DFT results

Compound	Space group	System	Functional	V/N [Å3/atom]	expt.
trigonal NiSe2	P-3m1, No. 164	+1.2% biaxial strain in the (0001) plane	HSE06+D3(BJ)	17	unstrained NiSe2 (Pa-3): volume = 17.65 Å³/atom (diffraction)
tetragonal B3N2P	I-4m2, No. 119	at 20 GPa	PET-OMat-S (machine-learned potential)	7	-
orthorhombic YC	Cmcm, No. 63	-	GGA-PBEsol	16	-
rhombohedral MgLa2HfO6	R-3, No. 148	-	r2SCAN+D3(BJ)	13	-
BaSrGe	F-43m	-	DFT-LDA	38	-
rhombohedral Zr3Te4	R-3m, No. 166	-	vdW-DF3-opt1	27	-
CdGa2O4	Imma	-	HSE	11	-
tetragonal Ba3LaC4	I4/mmm, No. 139	-	r²SCAN	23	-
tetragonal Ca2AgGa	P4/mmm, No. 123	-	PET-OMat-S (machine-learned potential)	25	-
cubic Mg3HgS4	P-43m, No. 215	-	GGA-PBEsol	23	-
Ga7N5As2	R3m	-	r²SCAN	15	-
orthorhombic RhPdZnGa	Cmm2, No. 35	-	HSEsol	13	-
tetragonal Sr3CdIn2	P4/mmm, No. 123	-	GGA-PBEsol	32	-
orthorhombic SnGeSeTe	Pmn21, No. 31	-	r2SCAN+rVV10	28	-
trigonal TiV2CN2	P3m1, No. 156	-	BEEF-vdW	9	-
rhombohedral CrMo3Ru2	R-3m, No. 166	-1.2% biaxial strain in the (11-20) plane	r²SCAN	14	-
rhombohedral ScAlN2	R-3m, No. 166	at 8 GPa	GGA-PBEsol	9	-
PbSiO4	Cmmm	-	GGA-PBEsol	11	-
Sn4TeS5	Cm	-	rVV10	26	-
monoclinic Al3GaN3As	Cm, No. 8	-	PET-OMat-S (machine-learned potential)	13	-
monoclinic InAl2As2Sb	Pm, No. 6	-	GGA-PBEsol	26	-
tetragonal Rb2Ca2SbBi	P4mm, No. 99	-	GGA-PBEsol	41	-
orthorhombic Pt5Al3	Cmmm, No. 65	-	GGA-PBEsol	14	-
Mg2GeO4	Fddd	-	r²SCAN	11	Mg2GeO4 (Fd-3m): volume = 10.01 Å³/atom (diffraction)
rhombohedral In3B2P4Sb	R3m, No. 160	-	r²SCAN	21	-
hexagonal ZrNiAuAl	P-6m2, No. 187	-	SevenNet-0 (machine-learned potential)	17	-
monoclinic In2Ga2Se3Te	Cm, No. 8	-	DFT-LDA	27	-
monoclinic SrN3Cl	P21/m, No. 11	-	r²SCAN	17	-
hexagonal BaSrMg4Ag6	P6/mmm, No. 191	-	r2SCAN+SOC	23	-
tetragonal LaOsSi3	I4mm, No. 107	-2% biaxial strain in the (001) plane	SCAN+rVV10	18	-
tetragonal Ba2AgAu4Sb3	P-4m2, No. 115	-	rev-vdW-DF2	27	-
B1 MgSe	-	-	r²SCAN	20	-